Relaxed structures from a DFT study of Ca on Ta's site in LiTaO3 (R3c)

They can include metastable forms and reference structures, such as a clean host or a free molecule. Learned potentials proposed many of the starting structures, and made any amorphous part.

A periodic cell (CaLi16O48Ta15, charge -1), relaxed in HSE06 with forces of up to 0.30 eV/Å left:
80
Lattice="5.1374 -8.8982 0 -5.1374 -8.8982 0 -5.1374 -2.9661 -9.201" pbc="T T T"
Li -5.171 -11.861 -9.167
Li -2.578 -7.428 -9.168
Ta -5.135 -14.851 -8.509
Ta -2.613 -10.421 -8.49
Ta -5.092 -5.932 -8.537
Ta -7.713 -10.363 -8.43
O -4.395 -4.432 -7.753
O -1.888 -11.891 -7.693
O -1.598 -15.033 -7.574
O -4.139 -19.233 -7.523
O -4.086 -16.077 -7.481
O -6.782 -15.068 -7.549
O -4.567 -13.317 -7.485
O -6.735 -11.707 -7.452
O -4.286 -10.581 -7.523
O -1.952 -8.904 -7.482
O -6.972 -8.815 -7.514
O -4.11 -7.252 -7.549
Li -7.697 -13.409 -7.104
Li -2.691 -13.467 -7.01
Li -5.094 -8.879 -6.887
Li 0.011 -8.843 -6.808
Ca -0.174 -11.761 -6.414
Ta -2.481 -16.314 -6.226
Ta -5.128 -11.861 -6.17
Ta -2.54 -7.427 -6.206
O -2.91 -14.654 -5.271
O -3.536 -17.508 -5.201
O -6.242 -13.093 -5.193
O -3.459 -12.089 -5.223
O -5.757 -10.336 -5.189
O -0.787 -10.041 -5.182
O -3.554 -8.697 -5.197
O -6.009 -7.651 -5.218
O -0.914 -7.455 -5.231
O -3.204 -5.874 -5.237
O -0.447 -13.278 -4.826
O 0.758 -12.441 -4.601
Li -2.574 -10.365 -4.577
Li -5.022 -6.139 -4.525
Li 0.033 -5.888 -4.506
Li -2.503 -19.05 -4.426
Ta -5.107 -8.918 -3.872
Ta -0.081 -8.877 -3.938
Ta -2.529 -13.339 -3.814
Ta -2.619 -4.543 -3.842
O -2.101 -2.873 -3.062
O -4.163 -13.509 -2.956
O -1.858 -11.763 -2.961
O 1.002 -10.129 -2.967
O 0.64 -7.232 -2.987
O -1.631 -18.002 -2.937
O -4.097 -10.215 -2.921
O -4.529 -7.396 -2.883
O -1.568 -5.768 -2.91
O -1.594 -14.653 -2.787
Li 0.122 -11.906 -2.765
O -1.632 -9.015 -2.821
O 1.065 -13.723 -2.634
Li 2.511 -7.423 -2.31
Li -0.023 -2.974 -2.26
Li -2.58 -7.391 -2.166
Ta -2.524 -10.365 -1.581
Ta 2.517 -10.353 -1.605
Ta 0.026 -5.985 -1.576
Ta -0.011 -14.882 -1.483
O -3.533 -11.732 -0.705
O 1.836 -8.812 -0.732
O -0.621 -4.386 -0.728
O -0.952 -1.733 -0.735
O 1.559 -11.672 -0.616
O -0.929 -10.587 -0.573
O -3.168 -8.864 -0.584
O -0.963 -7.244 -0.607
O -3.458 -6.19 -0.589
O 1.659 -6.124 -0.631
O -0.991 -16.241 -0.547
O -0.645 -13.375 -0.507
Li -5.121 -9.013 -0.083
Li -2.515 -4.444 -0.076

A periodic cell (CaLi16O48Ta15, charge -2, net moment 1 μB), relaxed in HSE06 with forces of up to 0.11 eV/Å left:
80
Lattice="5.1374 -8.8982 0 -5.1374 -8.8982 0 -5.1374 -2.9661 -9.201" pbc="T T T"
Li -5.139 -11.844 -9.171
Li -2.586 -7.467 -9.182
Li -0.033 -11.876 -9.006
Ta -5.14 -14.835 -8.465
Ta -7.734 -10.396 -8.468
Ta -2.585 -10.39 -8.48
Ta -5.094 -5.94 -8.498
O -1.696 -11.766 -7.665
O -4.38 -4.482 -7.662
O -4.21 -19.345 -7.63
O -1.627 -15.071 -7.563
O -4.129 -16.121 -7.49
O -6.774 -15.025 -7.517
O -4.492 -13.298 -7.521
O -6.697 -11.686 -7.493
O -4.23 -10.587 -7.515
O -7.031 -8.849 -7.52
O -1.941 -8.842 -7.524
O -4.117 -7.275 -7.53
Li -2.533 -13.357 -6.929
Li -5.094 -8.909 -6.911
Li -0.045 -8.955 -6.821
Li -2.615 -4.389 -6.825
Ta -2.522 -16.353 -6.231
Ta -5.12 -11.894 -6.163
Ca -0.022 -11.879 -6.167
Ta -2.548 -7.401 -6.174
O -3.549 -17.581 -5.216
O -3.099 -14.748 -5.235
O -1.192 -13.585 -5.231
O -6.046 -13.22 -5.19
O -3.475 -12.056 -5.198
O -5.745 -10.351 -5.199
O -0.768 -10.102 -5.159
O -3.562 -8.708 -5.201
O -6.049 -7.661 -5.222
O -0.929 -7.523 -5.206
O -3.217 -5.888 -5.227
O -3.238 -3.164 -5.162
Li -2.575 -10.352 -4.61
Li 2.575 -10.373 -4.579
Li -5.092 -6.029 -4.55
Li -0.032 -5.94 -4.464
Ta -5.133 -8.919 -3.887
Ta -0.04 -8.936 -3.909
Ta -2.598 -4.38 -3.909
Ta -2.606 -13.332 -3.794
O 0.884 -13.552 -2.953
O -1.86 -11.805 -2.952
O 0.643 -7.307 -2.965
O -1.627 -18.017 -2.927
O -4.257 -13.533 -2.937
O -4.105 -10.208 -2.924
O 1.014 -10.211 -2.931
O -4.527 -7.361 -2.93
O -1.559 -5.774 -2.926
O -1.632 -14.639 -2.8
O -1.628 -9.058 -2.822
O -1.914 -2.944 -2.829
Li -2.558 -7.355 -2.273
Li 0.038 -11.854 -2.237
Li 2.501 -7.404 -2.237
Li -0.016 -2.99 -2.208
Ta 0.002 -14.839 -1.569
Ta -2.559 -10.359 -1.575
Ta 2.576 -10.372 -1.578
Ta -0.042 -5.977 -1.61
O -3.552 -11.741 -0.699
O 1.897 -8.825 -0.685
O -3.462 -6.124 -0.668
O -0.621 -4.412 -0.661
O -0.991 -16.129 -0.612
O -0.605 -13.296 -0.598
O 1.553 -11.673 -0.611
O -0.933 -10.598 -0.601
O -3.21 -8.874 -0.595
O -1.013 -7.271 -0.63
O 1.621 -6.151 -0.649
O -0.934 -1.692 -0.625
Li -2.514 -4.425 -0.051

A periodic cell (CaLi16O48Ta15, charge -3), relaxed in HSE06:
80
Lattice="5.1374 -8.8982 0 -5.1374 -8.8982 0 -5.1374 -2.9661 -9.201" pbc="T T T"
Li -5.157 -11.82 -9.199
Li -2.591 -7.461 -9.2
Li -7.648 -7.418 -9.197
Li 0.003 -11.863 -9.002
Ta -5.138 -14.833 -8.475
Ta -7.71 -10.363 -8.481
Ta -2.584 -10.396 -8.479
Ta -5.115 -5.938 -8.48
O -4.201 -19.345 -7.661
O -1.695 -11.761 -7.654
O -4.373 -4.486 -7.661
O -4.144 -16.148 -7.517
O -1.639 -15.06 -7.517
O -6.774 -15.03 -7.52
O -4.49 -13.306 -7.526
O -6.687 -11.685 -7.513
O -4.232 -10.581 -7.523
O -7.049 -8.836 -7.527
O -1.943 -8.841 -7.522
O -4.129 -7.273 -7.519
Li -5.139 -8.899 -6.919
Li -2.482 -13.346 -6.838
Li -0.038 -8.974 -6.837
Li -2.608 -4.381 -6.834
Ta -2.594 -16.305 -6.172
Ta -5.128 -11.897 -6.174
Ca 0.004 -11.868 -6.152
Ta -2.546 -7.398 -6.171
O -3.563 -17.643 -5.222
O -3.287 -14.843 -5.205
O -1.131 -13.441 -5.161
O -6.047 -13.22 -5.202
O -3.486 -12.062 -5.22
O -5.742 -10.343 -5.21
O -0.791 -10.098 -5.161
O -3.571 -8.703 -5.203
O -6.085 -7.643 -5.205
O -0.937 -7.527 -5.199
O -3.216 -5.883 -5.226
O -3.206 -3.157 -5.157
Li -7.685 -10.37 -4.583
Li -2.578 -10.37 -4.579
Li -5.131 -5.951 -4.586
Li 0.003 -5.931 -4.474
Ta -2.501 -13.36 -3.905
Ta -0.041 -8.951 -3.905
Ta -5.139 -8.901 -3.893
Ta -2.591 -4.385 -3.903
O -1.633 -18.02 -2.927
O -4.223 -13.57 -2.943
O 0.909 -13.544 -2.931
O -1.911 -11.807 -2.931
O -4.124 -10.2 -2.924
O 1.006 -10.236 -2.925
O -4.513 -7.365 -2.932
O 0.639 -7.353 -2.94
O -1.549 -5.771 -2.938
O -1.602 -14.676 -2.821
O -1.634 -9.071 -2.827
O -1.894 -2.944 -2.825
Li 0.001 -11.867 -2.272
Li -2.527 -7.36 -2.238
Li 2.503 -7.407 -2.235
Li 0.031 -3.027 -2.237
Ta 0.002 -5.934 -1.65
Ta -0.001 -14.844 -1.58
Ta -2.571 -10.375 -1.578
Ta 2.579 -10.383 -1.577
O -3.568 -11.737 -0.682
O 1.902 -8.832 -0.684
O -3.461 -6.12 -0.682
O -0.984 -16.135 -0.607
O -0.615 -13.299 -0.61
O 1.562 -11.683 -0.603
O -0.935 -10.604 -0.603
O -3.203 -8.871 -0.611
O -1.008 -7.239 -0.649
O 1.636 -6.153 -0.647
O -0.621 -4.404 -0.649
O -0.944 -1.684 -0.604

A periodic cell (CaLi16O48Ta15, charge -2, net moment 1 μB), relaxed in HSE06 with forces of up to 0.11 eV/Å left:
80
Lattice="5.1374 -8.8982 0 -5.1374 -8.8982 0 -5.1374 -2.9661 -9.201" pbc="T T T"
Li -5.144 -11.851 -9.179
Li -2.59 -7.466 -9.191
Li -0.025 -11.874 -9.025
Ta -5.148 -14.839 -8.477
Ta -7.725 -10.382 -8.468
Ta -2.59 -10.389 -8.486
Ta -5.096 -5.937 -8.489
O -1.703 -11.765 -7.667
O -4.371 -4.476 -7.671
O -4.213 -19.333 -7.65
O -4.127 -16.12 -7.498
O -6.775 -15.028 -7.522
O -1.623 -15.039 -7.528
O -4.503 -13.293 -7.536
O -6.7 -11.682 -7.491
O -4.232 -10.582 -7.517
O -7.043 -8.833 -7.527
O -1.94 -8.84 -7.528
O -4.121 -7.272 -7.523
Li -2.576 -13.343 -6.992
Li -5.115 -8.902 -6.917
Li -0.04 -8.946 -6.831
Li -2.612 -4.394 -6.829
Ta -2.541 -16.326 -6.206
Ta -5.119 -11.898 -6.171
Ca -0.005 -11.855 -6.19
Ta -2.546 -7.407 -6.174
O -3.548 -17.591 -5.211
O -3.137 -14.759 -5.222
O -1.093 -13.567 -5.165
O -6.04 -13.218 -5.188
O -3.461 -12.075 -5.222
O -5.741 -10.351 -5.204
O -0.766 -10.095 -5.16
O -3.56 -8.709 -5.199
O -6.054 -7.659 -5.222
O -0.923 -7.524 -5.211
O -3.202 -5.888 -5.228
O -3.232 -3.165 -5.16
Li -2.567 -10.373 -4.603
Li 2.577 -10.372 -4.581
Li -5.046 -6.061 -4.542
Li -0.006 -5.949 -4.497
Ta -5.137 -8.923 -3.891
Ta -0.041 -8.935 -3.906
Ta -2.597 -4.383 -3.91
Ta -2.622 -13.354 -3.798
O 0.879 -13.553 -2.96
O -1.878 -11.812 -2.967
O 0.639 -7.306 -2.96
O -1.629 -18.021 -2.929
O -4.262 -13.518 -2.92
O -4.112 -10.21 -2.924
O 1.012 -10.215 -2.93
O -4.533 -7.359 -2.94
O -1.56 -5.772 -2.919
O -1.649 -14.646 -2.793
O -1.633 -9.062 -2.827
O -1.911 -2.944 -2.83
Li 0.019 -11.857 -2.261
Li -2.561 -7.365 -2.265
Li 2.496 -7.412 -2.233
Li -0.022 -2.988 -2.195
Ta 0.001 -14.844 -1.578
Ta -2.565 -10.36 -1.578
Ta 2.572 -10.377 -1.579
Ta -0.05 -5.976 -1.609
O -3.557 -11.742 -0.697
O 1.897 -8.826 -0.688
O -3.465 -6.128 -0.678
O -0.993 -16.131 -0.616
O -0.608 -13.299 -0.604
O 1.558 -11.677 -0.606
O -0.933 -10.606 -0.614
O -3.205 -8.873 -0.604
O -1.012 -7.273 -0.628
O 1.616 -6.149 -0.647
O -0.628 -4.415 -0.644
O -0.936 -1.693 -0.623
Li -2.521 -4.434 -0.02

A periodic cell (CaLi16O48Ta15, charge +2, net moment 1 μB), relaxed in HSE06 with forces of up to 0.18 eV/Å left:
80
Lattice="5.1374 -8.8982 0 -5.1374 -8.8982 0 -5.1374 -2.9661 -9.201" pbc="T T T"
Li -5.161 -20.656 -9.158
Li -2.596 -16.315 -9.173
Li -5.194 -11.846 -9.134
Ta -5.148 -6.135 -8.604
Ta -5.066 -14.804 -8.483
Ta -2.564 -10.46 -8.496
Ta -7.73 -10.33 -8.445
O -1.622 -11.802 -7.699
O -6.727 -15.142 -7.597
O -4.077 -7.326 -7.556
O -4.169 -19.412 -7.542
O -4.07 -16.109 -7.529
O -1.579 -15.018 -7.527
O -6.684 -11.633 -7.506
O -4.179 -10.566 -7.468
O -1.805 -8.931 -7.497
O -7.033 -8.796 -7.502
O -4.557 -13.283 -7.439
O -4.126 -4.698 -7.259
Li -7.314 -13.407 -7.089
Li -2.56 -13.356 -6.951
Li -5.002 -17.842 -6.855
Li -5.129 -8.877 -6.861
Ta -2.442 -7.593 -6.328
Ta -2.518 -16.298 -6.209
Ta -5.144 -11.752 -6.151
Ca -0.088 -11.848 -6.116
O -4.336 -5.207 -5.953
O -3.145 -5.727 -5.43
O -1.454 -13.448 -5.258
O -3.595 -17.522 -5.222
O -3.179 -14.721 -5.205
O -6.339 -13.027 -5.228
O -5.796 -10.236 -5.196
O -3.561 -8.673 -5.219
O -6.077 -7.604 -5.173
O -3.635 -12.001 -5.064
O -0.795 -10.088 -5.117
O -0.981 -7.449 -5.148
Li -5.084 -14.82 -4.565
Li -2.605 -10.337 -4.511
Li -2.457 -18.87 -4.397
Li -0.344 -14.824 -4.405
Ta -0.054 -8.925 -3.897
Ta -5.069 -8.836 -3.873
Ta -2.679 -13.263 -3.735
Ta -2.421 -4.492 -3.712
O 0.914 -13.45 -3.153
O 1.09 -10.186 -2.983
O -4.492 -7.259 -2.956
O -1.577 -17.983 -2.881
O -4.367 -13.522 -2.904
O -1.908 -11.765 -2.892
O -4.075 -10.133 -2.905
O 0.683 -7.289 -2.925
O -1.898 -2.908 -2.881
O -1.611 -14.593 -2.83
O -1.599 -9.026 -2.766
O -1.609 -5.841 -2.845
Li -2.528 -16.295 -2.339
Li -5.093 -11.761 -2.323
Li 0.037 -11.826 -2.269
Li -2.592 -7.412 -2.162
Ta -0.002 -14.808 -1.568
Ta 2.618 -10.328 -1.552
Ta 0.104 -6.062 -1.565
Ta -2.54 -10.301 -1.53
O -0.547 -13.227 -0.681
O 1.893 -8.799 -0.668
O -3.467 -6.101 -0.66
O -0.984 -16.094 -0.627
O -3.58 -11.66 -0.612
O 1.597 -11.64 -0.616
O -0.928 -10.557 -0.555
O -3.231 -8.826 -0.56
O -0.971 -7.252 -0.594
O 1.692 -6.089 -0.588
O -0.661 -4.451 -0.608
O -0.897 -1.685 -0.573
Li -2.475 -13.275 -0.074

A periodic cell (CaLi16O48Ta15, charge -1, net moment 2 μB), relaxed in HSE06 with forces of up to 0.18 eV/Å left:
80
Lattice="5.1374 -8.8982 0 -5.1374 -8.8982 0 -5.1374 -2.9661 -9.201" pbc="T T T"
Li -2.569 -7.433 -9.185
Li -0.004 -11.882 -9.104
Ta -5.138 -14.846 -8.495
Ta -7.748 -10.363 -8.463
Ta -2.572 -10.401 -8.465
Ta -5.097 -5.929 -8.487
O -4.239 -19.301 -7.661
O -4.346 -4.477 -7.669
O -1.731 -11.797 -7.65
O -4.128 -16.114 -7.5
O -6.777 -15.06 -7.543
O -1.616 -15.011 -7.511
O -4.55 -13.286 -7.526
O -6.761 -11.675 -7.457
O -4.243 -10.585 -7.52
O -1.937 -8.858 -7.498
O -7.055 -8.816 -7.531
O -4.122 -7.267 -7.513
Li -7.681 -13.414 -7.005
Li -2.637 -13.364 -7.024
Li -5.13 -8.888 -6.933
Li -0.014 -8.899 -6.859
Ta -2.54 -16.305 -6.206
Ta -5.136 -11.857 -6.192
Ca -0.02 -11.848 -6.243
Ta -2.547 -7.406 -6.177
O -3.185 -5.836 -5.251
O -3.565 -17.553 -5.207
O -3.151 -14.738 -5.231
O -6.159 -13.156 -5.194
O -3.511 -12.084 -5.208
O -5.743 -10.316 -5.218
O -3.558 -8.699 -5.192
O -6.058 -7.645 -5.218
O -0.936 -7.525 -5.192
O -1.04 -13.497 -5.094
O -0.764 -10.132 -5.134
O -3.218 -2.986 -5.082
Li -2.566 -10.395 -4.596
Li -5.039 -6.065 -4.592
Li -2.503 -19.087 -4.542
Li 0.014 -5.966 -4.514
Ta -5.117 -8.914 -3.892
Ta -0.049 -8.944 -3.91
Ta -2.647 -13.363 -3.801
Ta -2.521 -4.491 -3.815
O 0.891 -13.529 -2.995
O -1.911 -11.816 -2.962
O -1.629 -18.047 -2.944
O -4.298 -13.545 -2.927
O -4.114 -10.204 -2.924
O 1.031 -10.231 -2.947
O -4.538 -7.34 -2.946
O 0.63 -7.314 -2.931
O -1.587 -5.819 -2.89
O -1.668 -14.647 -2.781
O -1.629 -9.066 -2.816
O -1.908 -3.003 -2.788
Li 0.003 -11.853 -2.3
Li 2.505 -7.445 -2.263
Li -2.582 -7.418 -2.209
Li -0.013 -2.999 -2.179
Ta -0.02 -14.847 -1.583
Ta -2.569 -10.365 -1.578
Ta 2.577 -10.381 -1.577
Ta 0.01 -5.994 -1.555
O -3.564 -11.742 -0.693
O 1.91 -8.819 -0.692
O -3.469 -6.116 -0.699
O -0.986 -16.138 -0.604
O -0.609 -13.29 -0.624
O 1.561 -11.672 -0.594
O -0.94 -10.605 -0.611
O -3.209 -8.857 -0.614
O -1.002 -7.268 -0.599
O 1.642 -6.134 -0.61
O -0.621 -4.422 -0.639
O -0.929 -1.688 -0.625
Li -2.524 -4.446 -0.052
Li 0.006 -8.899 -0.01

A periodic cell (CaLi16O48Ta15, charge +3), relaxed in DD-RSH-CAM with forces of up to 0.21 eV/Å left:
80
Lattice="5.1374 -8.8982 0 -5.1374 -8.8982 0 -5.1374 -2.9661 -9.201" pbc="T T T"
Li -5.183 -11.854 -9.111
Ta -5.125 -6.138 -8.622
Ta -5.072 -14.804 -8.475
Ta -2.566 -10.45 -8.49
Ta -7.754 -10.4 -8.449
O -1.623 -11.801 -7.728
O -6.721 -15.139 -7.58
O -1.568 -15.072 -7.574
O -4.066 -7.31 -7.567
O -4.141 -19.431 -7.477
O -4.05 -16.077 -7.503
O -6.671 -11.636 -7.481
O -1.83 -8.928 -7.47
O -6.991 -8.849 -7.507
O -4.556 -13.29 -7.434
O -4.163 -10.595 -7.447
Li -2.573 -13.401 -7.176
O -4.192 -4.704 -7.234
Li -7.354 -13.403 -7.121
Li -5.057 -8.91 -6.858
Li -5.025 -17.865 -6.828
Ta -2.453 -16.41 -6.311
Ta -2.45 -7.571 -6.326
Ca -0.177 -11.878 -6.125
Ta -5.128 -11.784 -6.133
O -4.388 -5.221 -5.943
O -3.174 -5.671 -5.44
O -2.873 -14.563 -5.323
O -1.693 -13.73 -5.332
O -3.592 -17.439 -5.21
O -6.302 -13.045 -5.188
O -5.753 -10.265 -5.176
O -3.567 -8.638 -5.215
O -6.077 -7.641 -5.185
O -0.756 -10.086 -5.096
O -1.004 -7.451 -5.137
O -3.589 -12.011 -5.046
Li -2.601 -10.276 -4.527
Li -0.055 -5.939 -4.461
Li -2.454 -18.851 -4.395
Li -0.345 -14.895 -4.382
Ta -0.047 -8.897 -3.889
Ta -5.065 -8.837 -3.87
Ta -2.696 -13.192 -3.656
Ta -2.426 -4.476 -3.71
O 0.916 -13.457 -3.145
O 1.099 -10.143 -2.979
O -4.525 -7.251 -2.954
O -1.562 -17.992 -2.881
O -4.339 -13.512 -2.877
O -1.877 -11.732 -2.867
O -4.048 -10.113 -2.901
O 0.662 -7.237 -2.946
O -1.937 -2.901 -2.881
O -1.614 -14.537 -2.835
O -1.586 -9.018 -2.752
O -1.597 -5.803 -2.838
Li -2.526 -16.275 -2.361
Li 0.079 -11.816 -2.253
Li -5.127 -11.726 -2.305
Li -2.597 -7.387 -2.201
Ta 0.002 -14.806 -1.56
Ta 2.604 -10.305 -1.556
Ta -2.523 -10.279 -1.52
Ta 0.084 -6.08 -1.527
O -0.526 -13.227 -0.662
O 1.903 -8.787 -0.668
O -0.996 -16.062 -0.626
O -3.573 -11.644 -0.62
O 1.582 -11.607 -0.611
O -0.978 -7.262 -0.584
O -3.481 -6.125 -0.64
O 1.676 -6.104 -0.569
O -0.639 -4.454 -0.624
O -0.907 -1.708 -0.588
O -0.945 -10.554 -0.524
O -3.245 -8.833 -0.534
Li -2.469 -13.277 -0.053
Li 2.553 -13.327 -0.067
Li 5.056 -8.811 -0.004

A periodic cell (CaLi16O48Ta15, charge +1), relaxed in DD-RSH-CAM with forces of up to 0.20 eV/Å left:
80
Lattice="5.1374 -8.8982 0 -5.1374 -8.8982 0 -5.1374 -2.9661 -9.201" pbc="T T T"
Li -5.098 -3.078 -9.163
Ta -5.104 -14.846 -8.521
Ta -7.718 -10.347 -8.461
Ta -5.121 -5.943 -8.523
Ta -2.559 -10.43 -8.442
O -4.411 -4.44 -7.749
O -4.174 -19.278 -7.608
O -6.763 -15.084 -7.609
O -4.57 -13.265 -7.569
O -1.75 -11.807 -7.594
O -4.097 -16.059 -7.491
O -1.606 -15.002 -7.533
O -4.235 -10.565 -7.501
O -1.944 -8.871 -7.468
O -7.037 -8.786 -7.549
O -4.112 -7.22 -7.517
Li -7.681 -13.414 -7.421
O -6.775 -11.657 -7.396
Li -2.671 -13.405 -7.022
Li -5.128 -8.827 -6.929
Li 0.021 -8.902 -6.816
Ca 0 -11.835 -6.287
Ta -2.506 -16.302 -6.224
Ta -5.07 -11.811 -6.23
Ta -2.521 -7.406 -6.242
O -6.03 -7.668 -5.253
O -3.149 -5.724 -5.315
O -3.556 -17.493 -5.204
O -2.986 -14.682 -5.233
O -6.019 -13.196 -5.182
O -3.458 -12.108 -5.238
O -5.717 -10.341 -5.191
O -0.702 -10.099 -5.157
O -3.55 -8.614 -5.185
O -0.938 -7.473 -5.211
O -0.647 -13.348 -4.723
Li -4.951 -6.187 -4.683
Li -4.887 -14.951 -4.613
Li -2.517 -10.375 -4.601
Li -2.469 -18.974 -4.425
O 0.29 -12.689 -3.934
Ta -5.102 -8.899 -3.901
Ta -0.087 -8.883 -3.922
Ta -2.26 -4.622 -3.948
Ta -2.642 -13.355 -3.777
O 0.938 -13.606 -3.102
O -2.123 -2.933 -3.119
O -1.617 -18.023 -2.956
O 0.63 -7.25 -2.951
O -4.261 -13.534 -2.915
O -1.982 -11.772 -2.949
O -4.119 -10.161 -2.909
O 1.014 -10.107 -2.937
O -4.566 -7.313 -2.948
O -1.64 -9.046 -2.838
O -1.589 -5.835 -2.832
O -1.669 -14.628 -2.724
Li 2.49 -7.459 -2.352
Li -0.101 -11.635 -2.218
Li -2.616 -7.441 -2.174
Li 0.005 -2.955 -2.201
Ta -2.583 -10.357 -1.59
Ta 2.542 -10.354 -1.623
Ta -0.082 -14.931 -1.516
Ta 0.075 -6.013 -1.511
O -3.562 -11.711 -0.689
O 1.546 -11.67 -0.669
O 1.937 -8.834 -0.676
O -3.482 -6.139 -0.724
O -0.606 -4.421 -0.677
O -0.954 -1.772 -0.741
O -0.565 -13.315 -0.634
O -0.94 -10.619 -0.644
O -3.162 -8.842 -0.591
O -0.951 -7.26 -0.574
O 1.681 -6.147 -0.58
O -0.972 -16.198 -0.535
Li 0.003 -8.943 -0.085
Li -2.514 -4.458 -0.086
Li -2.544 -13.324 -0.026

A periodic cell (CaLi16O48Ta15, net moment 1 μB), relaxed in DD-RSH-CAM with forces of up to 0.16 eV/Å left:
80
Lattice="5.1374 -8.8982 0 -5.1374 -8.8982 0 -5.1374 -2.9661 -9.201" pbc="T T T"
Li -7.675 -16.303 -9.195
Ta -5.111 -14.85 -8.513
Ta -2.577 -10.411 -8.47
Ta -7.692 -10.328 -8.466
Ta -5.108 -5.947 -8.529
O -4.373 -4.449 -7.771
O -1.797 -11.831 -7.658
O -4.143 -19.189 -7.61
O -6.76 -15.085 -7.569
O -4.077 -16.058 -7.489
O -1.589 -15.001 -7.53
O -4.584 -13.288 -7.524
O -4.238 -10.594 -7.518
O -1.961 -8.874 -7.467
O -6.994 -8.787 -7.532
O -4.109 -7.227 -7.523
O -6.764 -11.667 -7.432
Li -7.659 -13.413 -7.315
Li -2.694 -13.404 -7.037
Li -5.102 -8.875 -6.917
Li 0.017 -8.848 -6.832
Ca -0.022 -11.76 -6.473
Ta -2.49 -16.3 -6.214
Ta -5.139 -11.851 -6.189
Ta -2.541 -7.402 -6.215
O -3.199 -5.784 -5.253
O -3.537 -17.502 -5.203
O -3.006 -14.69 -5.232
O -6.189 -13.107 -5.179
O -3.501 -12.114 -5.216
O -5.734 -10.315 -5.216
O -0.709 -10.079 -5.189
O -3.551 -8.653 -5.192
O -6.025 -7.628 -5.218
O -0.942 -7.479 -5.209
O -0.737 -13.227 -4.877
Li -2.522 -10.384 -4.617
Li -5.019 -6.105 -4.558
Li -5.023 -14.906 -4.548
Li -2.455 -19.002 -4.412
O 0.141 -12.416 -4.343
Ta -5.096 -8.91 -3.895
Ta -0.065 -8.898 -3.935
Ta -2.664 -13.356 -3.79
Ta -2.454 -4.635 -3.8
O -2.098 -2.916 -3.06
O -1.617 -18.034 -2.958
O -1.976 -11.787 -2.952
O 1.017 -10.147 -2.963
O 0.652 -7.266 -2.953
O -4.272 -13.53 -2.915
O -4.112 -10.176 -2.907
O -4.555 -7.38 -2.905
O -1.532 -5.855 -2.867
O -1.599 -14.6 -2.802
O 1.076 -13.706 -2.801
O -1.62 -9.063 -2.843
Li -0.013 -11.83 -2.413
Li 2.545 -7.444 -2.335
Li -2.589 -7.469 -2.167
Li -0.005 -2.964 -2.202
Ta -2.551 -10.374 -1.588
Ta 2.538 -10.361 -1.621
Ta 0.005 -14.873 -1.533
Ta 0.073 -6.013 -1.53
O -3.555 -11.722 -0.702
O 1.913 -8.819 -0.713
O -3.437 -6.171 -0.669
O -0.608 -4.427 -0.675
O -0.949 -1.764 -0.737
O -0.976 -16.172 -0.568
O -0.581 -13.332 -0.579
O 1.563 -11.655 -0.622
O -0.936 -10.623 -0.614
O -3.145 -8.848 -0.604
O -0.936 -7.265 -0.583
O 1.687 -6.12 -0.606
Li -5.103 -9.005 -0.14
Li -2.508 -4.445 -0.079
Li 0.008 -8.932 -0.026

A periodic cell (CaLi16O48Ta15, charge -1), relaxed in DD-RSH-CAM with forces of up to 0.20 eV/Å left:
80
Lattice="5.1374 -8.8982 0 -5.1374 -8.8982 0 -5.1374 -2.9661 -9.201" pbc="T T T"
Li -5.168 -11.863 -9.178
Li -2.576 -7.428 -9.176
Ta -5.132 -14.852 -8.502
Ta -2.618 -10.422 -8.487
Ta -5.091 -5.938 -8.539
Ta -7.713 -10.356 -8.434
O -4.399 -4.435 -7.766
O -1.889 -11.871 -7.684
O -1.585 -15.036 -7.567
O -4.133 -19.239 -7.533
O -4.075 -16.058 -7.473
O -6.778 -15.079 -7.542
O -4.583 -13.315 -7.477
O -6.732 -11.688 -7.453
O -4.281 -10.595 -7.52
O -1.975 -8.904 -7.475
O -6.988 -8.809 -7.514
O -4.105 -7.24 -7.545
Li -7.69 -13.41 -7.155
Li -2.702 -13.456 -7.032
Li -5.1 -8.886 -6.902
Li 0.017 -8.856 -6.82
Ca -0.165 -11.771 -6.416
Ta -2.477 -16.308 -6.224
Ta -5.139 -11.862 -6.166
Ta -2.543 -7.427 -6.203
O -2.88 -14.65 -5.267
O -3.545 -17.486 -5.2
O -6.259 -13.075 -5.187
O -3.481 -12.106 -5.214
O -5.742 -10.331 -5.187
O -0.766 -10.046 -5.169
O -3.559 -8.686 -5.191
O -6.013 -7.659 -5.217
O -0.926 -7.474 -5.222
O -3.188 -5.886 -5.222
O -0.423 -13.285 -4.814
O 0.756 -12.475 -4.607
Li -2.563 -10.369 -4.594
Li -5.023 -6.137 -4.542
Li -0.001 -5.91 -4.497
Li -2.488 -19.017 -4.409
Ta -5.101 -8.917 -3.872
Ta -0.077 -8.879 -3.938
Ta -2.54 -13.343 -3.809
Ta -2.627 -4.545 -3.835
O -4.16 -13.522 -2.953
O -1.872 -11.761 -2.97
O 1.015 -10.116 -2.967
O 0.624 -7.232 -2.98
O -2.126 -2.876 -3.049
O -1.622 -18.023 -2.941
O -4.084 -10.191 -2.915
O -4.552 -7.39 -2.883
O -1.566 -5.756 -2.905
O -1.598 -14.635 -2.771
Li 0.114 -11.899 -2.842
O -1.615 -9.029 -2.812
O 1.055 -13.724 -2.632
Li 2.509 -7.427 -2.316
Li -2.581 -7.404 -2.174
Li -0.004 -2.971 -2.25
Ta -2.519 -10.365 -1.579
Ta 2.518 -10.361 -1.604
Ta 0.026 -5.99 -1.573
Ta -0.012 -14.876 -1.483
O -3.539 -11.722 -0.711
O 1.857 -8.814 -0.73
O -0.605 -4.384 -0.725
O -0.956 -1.746 -0.734
O 1.558 -11.655 -0.594
O -0.941 -10.598 -0.557
O -3.15 -8.863 -0.587
O -0.967 -7.232 -0.603
O -3.462 -6.203 -0.596
O 1.643 -6.132 -0.624
O -1.003 -16.221 -0.544
O -0.627 -13.377 -0.49
Li -5.121 -9.015 -0.107
Li -2.509 -4.442 -0.086
